1. PdCoSi2 (Pmc21): DFT (PBE) cell volume per atom 13.3 Å³ per atom
2. ordered In0.5GaAl0.5O3 (R3): DFT (PBEsol) cell volume per atom 10.2 Å³ per atom
3. alpha-titanium: PBE+rVV10L cell volume per atom 17.2 Å³ per atom; vs experiment: volume = 17.64 Å³/atom (diffraction)
4. HfZr5Au2Ag (Fmm2), +3% biaxial strain in the (001) plane: MACE-MPA-0 (machine-learned potential) cell volume per atom 21.1 Å³ per atom
5. Mg6Zn2CN (P4/mmm), -1.6% biaxial strain in the (100) plane: PET-OMat-S (machine-learned potential) cell volume per atom 16.0 Å³ per atom
6. ordered Cs0.5Li1.5S (P-3m1), -2% biaxial strain in the (0001) plane: PW91 cell volume per atom 33.2 Å³ per atom
7. PbMg2I6 (R3m): PBE+D3(BJ) cell volume per atom 36.0 Å³ per atom
8. BaBSiH (P3m1): DFT (PBE) cell volume per atom 16.2 Å³ per atom
9. scheelite-type NaO4I, -1.5% biaxial strain in the (001) plane: PET-OMAD-S+D3(BJ) (machine-learned potential) cell volume per atom 13.5 Å³ per atom; vs experiment: unstrained NaO4I (I41/a): volume = 14.18 Å³/atom (diffraction)
10. KRbFBr (Pmmm), at 3 GPa: DFT (PBEsol) cell volume per atom 23.7 Å³ per atom
11. Si2GeSn (R3m): GFN1-xTB (tight binding) cell volume per atom 24.6 Å³ per atom
12. SnGeSiN4 (Cm), +0.5% biaxial strain in the (001) plane: DFT (PBEsol) cell volume per atom 10.5 Å³ per atom
13. NbNiSi (F-43m), -1.5% biaxial strain in the (111) plane: DFT (PBEsol) cell volume per atom 14.6 Å³ per atom
14. anatase titanium(IV) oxide (I41/amd): SevenNet-0+D3(BJ) (machine-learned potential) cell volume per atom 11.5 Å³ per atom; vs experiment: volume = 11.36 Å³/atom (diffraction)
15. Ba2ZrHfO6 (P4/mmm): SevenNet-l3i5 (machine-learned potential) cell volume per atom 15.1 Å³ per atom
16. ordered MgS0.25Se0.75 (Cm): PET-MAD-S 1.6 (machine-learned potential) cell volume per atom 25.4 Å³ per atom
17. PbGeBiAs (R3m): DFT-LDA cell volume per atom 27.2 Å³ per atom
18. SiPN3 (Amm2): DFT-LDA cell volume per atom 10.7 Å³ per atom
19. ordered Si0.25Ge0.75O2 (Immm): PET-OMAD-S (machine-learned potential) cell volume per atom 9.0 Å³ per atom
20. copper thiogallate (Pmn21): PET-MAD-S 1.6 (machine-learned potential) cell volume per atom 18.8 Å³ per atom; vs experiment: CuGaS2 (I-42d): volume = 18.75 Å³/atom (diffraction)
21. Pb2CGe (P3m1), at 8 GPa: DFT-LDA cell volume per atom 20.5 Å³ per atom
22. 2H-tungsten(IV) selenide: DFT-LDA cell volume per atom 19.5 Å³ per atom; vs experiment: volume = 20.15 Å³/atom (diffraction)
23. IrCoGeSi (P21), +1% uniaxial strain along [001]: PET-OMat-S (machine-learned potential) cell volume per atom 13.4 Å³ per atom
24. ellisite (Tl3AsS3), at 4 GPa: rSCAN cell volume per atom 24.3 Å³ per atom; vs experiment: Tl3AsS3 (R3m) at ambient pressure: volume = 26.41 Å³/atom (diffraction)